DFT results

When Mg0.25Zn0.75O (alloy, wurtzite, P63mc) is measured, the band gap is 3.8 eV (film, 300 K, optical absorption). HSE06@PBE predicts that trigonal MgZn3O4 (11-20) (P3m1, trigonal) (6.4 Å thick layer) has a calculated smallest direct gap of 3.630 eV.
In experiments on KLuS2 (R-3m), the volume is 24.61 Å³/atom (301 K, diffraction). r2SCAN predicts that rhombohedral potassium lutetium sulfide (R-3m, rhombohedral) has a volume of 24.7 Å³ per atom.
revTPSS gives a thin film exposing the (110) face of barium monotelluride (around 10 angstroms thick, outermost barium swapped out for strontium) an electron affinity of 2.66 eV.
PBE gives the Si(Al) defect in monoclinic Mn2AlAs (P2_1, monoclinic) (Si doping level: 12.5%) (remark: doubtful: the average over energy may be far from the value at the Fermi level itself, and can even change the other way) a density of states within about 0.4 eV of the Fermi level of 0.667 states/eV per atom and a spin polarisation near the Fermi level of -16.68 %.